Computed values

With DFT-LDA, we obtain for PtO2 (P63mc) a computed band gap of 1.20 eV. As measured, PtO2 (P-3m1) has a band gap of 1.3 eV (film, optical).
Calculations on a (100)-oriented surface of RbGaF$_{4}$ (I$\bar{4}$m2, No. 119) (3.7 Å thick) with GGA-PBE yield a computed band gap of 4.64 eV.
With DFT-LDA, we obtain for Y$_{2}$LaScSi$_{4}$O$_{14}$ (C2, No. 5) a computed band gap of 4.68 eV.
Calculations on a (10$\bar{1}$0)-oriented surface of 4H-SiC (5.4 Å thick hydrogen-passivated film) with GLLB-SC yield a computed band gap of 5.02 eV. When bulk SiC (4H, P63mc) is measured, the band gap is 3.2 eV (indirect).